First-principles data

Formula & Symmetry & measured & Theory & Calculated lowest direct bandgap [eV] \\
\hline
Cu₂ZrGeO₆ & P1 & - & r²SCAN & 0.78 \\
α-MoO₃ & Pnma & MoO3 (orthorhombic alpha-MoO3, Pnma): smallest direct gap = 3.2 eV (nanostructure, diffuse reflectance spectroscopy) & HSE & 4.24 \\